DFT results

cubic TaC | HISS | density of states within about 0.4 eV of the Fermi level: 0.221 states/eV per atom
CaAgCuSi2 in F222 | HSE06 | density of states within about 0.4 eV of the Fermi level: 0.257 states/eV per atom
ordered Hf3Sc0.5In0.5N in Amm2 | PBEsol | density of states within about 0.4 eV of the Fermi level: 0.625 states/eV per atom | highest zone-centre vibration of the computed cell: 586.7 cm⁻¹ | energy of mixing from Hf3InN and Hf3ScN in the Cmcm structure: 26.32 meV/atom
Ba2Mg2CuAg in Imma | HSE06 | density of states within about 0.4 eV of the Fermi level: 0.654 states/eV per atom | highest zone-centre vibration of the computed cell: 213.1 cm⁻¹ | energy of mixing from BaMgCu and BaMgAg in the P4/nmm structure: 4.902 meV/atom
Y2Sc4In2PN in I4/mmm | r2SCAN | density of states within about 0.4 eV of the Fermi level: 0.499 states/eV per atom | highest zone-centre vibration of the computed cell: 465.5 cm⁻¹
LaPdInGa2 in F222 | HISS | density of states within about 0.4 eV of the Fermi level: 0.354 states/eV per atom
FeC2N2S2 in C2/m | LDA (remark: not the ground state) | density of states within about 0.4 eV of the Fermi level: 0.499 states/eV per atom | spin polarisation near the Fermi level: -75.29 % | largest spin moment on one atom: 3.124 μB [measured: ordered moment = 4.95 μB (for Fe, 10 K, neutron powder diffraction)]
MoTa4NbC6 in P3m1 | r2SCAN | density of states within about 0.4 eV of the Fermi level: 0.370 states/eV per atom
ScPt2Cd in Fmmm | HSE06 | density of states within about 0.4 eV of the Fermi level: 0.277 states/eV per atom | highest zone-centre vibration of the computed cell: 274.0 cm⁻¹
CrRh4CuGa2 in P4/mmm, external pressure of 5 GPa | PBEsol | density of states within about 0.4 eV of the Fermi level: 0.649 states/eV per atom | highest zone-centre vibration of the computed cell: 282.5 cm⁻¹ | largest spin moment on one atom: 2.291 μB
Nb2AgCl12 in P-1 | r2SCAN+D3(BJ)-ATM (remark: doubtful: the average over energy may be far from the value at the Fermi level itself, and can even change the other way) | density of states within about 0.4 eV of the Fermi level: 0.195 states/eV per atom
Sr2Pt3Zn in R-3m | TM | density of states within about 0.4 eV of the Fermi level: 0.352 states/eV per atom
WSi5C6 in P3m1 | LDA | density of states within about 0.4 eV of the Fermi level: 0.184 states/eV per atom
ordered TiMoSe2.5Te1.5 in P3m1 | rVV10 | density of states within about 0.4 eV of the Fermi level: 0.432 states/eV per atom
LaYH4 in P4/mmm, (1,1) superlattice | HSE06 | density of states within about 0.4 eV of the Fermi level: 0.225 states/eV per atom | shear modulus (Hill average): 48.99 GPa | Young's modulus (Hill average): 120.6 GPa | Poisson's ratio (Hill average): 0.231 | longitudinal speed of sound in a polycrystal: 5.380 km/s | transverse speed of sound in a polycrystal: 3.184 km/s
Ti3V3C5N in P4/mmm | HSE06 | density of states within about 0.4 eV of the Fermi level: 0.340 states/eV per atom
Sn2TeS2 in C2/m | rVV10 | density of states within about 0.4 eV of the Fermi level: 0.462 states/eV per atom | shear modulus (Hill average): 13.41 GPa | Young's modulus (Hill average): 36.03 GPa | highest zone-centre vibration of the computed cell: 232.1 cm⁻¹ | Poisson's ratio (Hill average): 0.343 | longitudinal speed of sound in a polycrystal: 3.278 km/s
W3S8O in Cmmm | PBEsol | density of states within about 0.4 eV of the Fermi level: 0.501 states/eV per atom | shear modulus (Hill average): 44.37 GPa | Young's modulus (Hill average): 112.8 GPa | highest zone-centre vibration of the computed cell: 522.9 cm⁻¹ | Poisson's ratio (Hill average): 0.272 | longitudinal speed of sound in a polycrystal: 5.686 km/s
CuAl2O4 in Fd-3m | SOGGA | density of states within about 0.4 eV of the Fermi level: 0.484 states/eV per atom | spin polarisation near the Fermi level: -69.48 % | largest spin moment on one atom: 0.638 μB
HfIn3N4 in Pm-3m | BLYP | density of states within about 0.4 eV of the Fermi level: 0.252 states/eV per atom
Sr2LaFeRu2O9 in P-3m1 | PBEsol | density of states within about 0.4 eV of the Fermi level: 0.373 states/eV per atom | spin polarisation near the Fermi level: 0.70 % | shear modulus (Hill average): 82.65 GPa | Young's modulus (Hill average): 215.6 GPa | elastic constant C11: 292.3 GPa | elastic constant C12: 124.7 GPa
InGaAlSbP4 in Pm | HSEsol | density of states within about 0.4 eV of the Fermi level: 0.090 states/eV per atom
Ti5Ga in Cmmm | r2SCAN+SOC | density of states within about 0.4 eV of the Fermi level: 1.182 states/eV per atom
ordered La3AsSe1.5S0.5 in C2, same cell size and shape as La6P2Se3S | HSEsol | density of states within about 0.4 eV of the Fermi level: 0.363 states/eV per atom
HfV2PtS8 in C2/m | r2SCAN | density of states within about 0.4 eV of the Fermi level: 0.315 states/eV per atom | spin polarisation near the Fermi level: 72.80 % | shear modulus (Hill average): 28.97 GPa | Young's modulus (Hill average): 72.58 GPa | largest spin moment on one atom: 1.132 μB | Poisson's ratio (Hill average): 0.253
Co5PtNi2 in I4/mmm | HSEsol | density of states within about 0.4 eV of the Fermi level: 0.298 states/eV per atom | spin polarisation near the Fermi level: -35.39 % | largest spin moment on one atom: 2.163 μB | energy of mixing from Co3Ni and Pt3Ni in the Pm-3m structure: -110.0 meV/atom
Sr2LaHfO6 in C2/m | r2SCAN | density of states within about 0.4 eV of the Fermi level: 0.948 states/eV per atom | highest zone-centre vibration of the computed cell: 687.3 cm⁻¹
Sc6Bi3SbTe2 in C2 | r2SCAN | density of states within about 0.4 eV of the Fermi level: 0.480 states/eV per atom | highest zone-centre vibration of the computed cell: 215.9 cm⁻¹ | energy of mixing from Sc3Sb2Te and Sc3Bi2Te in the Immm structure: -0.164 meV/atom
Be2Ru in P63/mmc | PBEsol+SOC | density of states within about 0.4 eV of the Fermi level: 0.626 states/eV per atom
ordered Fe5Si0.5Ge0.5 in C2/m | r2SCAN | density of states within about 0.4 eV of the Fermi level: 0.566 states/eV per atom | spin polarisation near the Fermi level: -37.42 % | largest spin moment on one atom: 2.770 μB
Bi3S3Te2 in I4/mmm | rVV10 | density of states within about 0.4 eV of the Fermi level: 0.529 states/eV per atom
Fe2As2O7 in C2/m | TASK | density of states within about 0.4 eV of the Fermi level: 0.233 states/eV per atom | spin polarisation near the Fermi level: -91.84 % | largest spin moment on one atom: 3.818 μB